{"formula": "scandium(III) bromide", "sg": "R-3", "xc": "r²SCAN+rVV10", "total magnetic moment per atom [Bohr magnetons per atom]": 0.00}
{"formula": "CsCuHfS3", "sg": "Cmcm", "xc": "DFT-PBE", "formation energy per atom [eV atom⁻¹]": -1.28}
{"formula": "tungsten(IV) chloride", "sg": "P-1", "xc": "a test of r²SCAN+U+rVV10's magnetic order (no splitting calculated)", "mean altermagnetic spin-splitting energy calculated with the HSE06 hybrid functional [eV]": 0.000}
{"formula": "NaHoF4", "sg": "P4/mmm", "xc": "r²SCAN+rVV10", "density [g/cm^3]": 5.79}
{"formula": "P2BrCl7", "sg": "Cm", "xc": "r²SCAN+D4", "density [g/cm^3]": 2.13}
{"formula": "iron(II) orthosilicate", "sg": "Imm2", "xc": "DFT (r2SCAN)", "formation energy per atom [eV atom⁻¹]": -2.03, "measured": "Fe2SiO4 (fayalite, Pnma): formation enthalpy = -1479.9 kJ/mol, or -2.1912 eV/atom (298 K)"}
{"formula": "zirconium copper silicide Zr3Cu4Si4", "sg": "Immm", "xc": "DFT (r2SCAN)", "density [g/cm^3]": 6.51, "energy relative to the most stable decomposition products [meV/atom]": -19, "cohesive energy per atom [eV atom⁻¹]": 5.29, "DOS at the Fermi level [per eV per atom]": 0.44}
{"formula": "2H-barium manganese trioxide", "sg": "P6_3/mmc", "xc": "hybrid DFT (HSE06)", "mean atomic volume [Å^3/atom]": 13.7, "measured": "volume = 13.54 Å³/atom (diffraction)"}
{"formula": "Ni7Ti2O11", "sg": "C2/m", "xc": "r²SCAN+U", "remark": "the magnetic order is undecided", "total magnetic moment per atom [Bohr magnetons per atom]": 0.10}
{"formula": "Cs2SbBrCl4", "sg": "Cm", "xc": "r²SCAN+rVV10", "mean atomic volume [Å^3/atom]": 35.1}
{"formula": "thorium osmium silicide ThOs2Si2", "sg": "I4/mmm", "xc": "r²SCAN+rVV10", "formation energy per atom [eV atom⁻¹]": -0.82}
{"formula": "Ba10N5IBr4", "sg": "R-3m", "xc": "r²SCAN+rVV10", "formation energy per atom [eV atom⁻¹]": -1.46}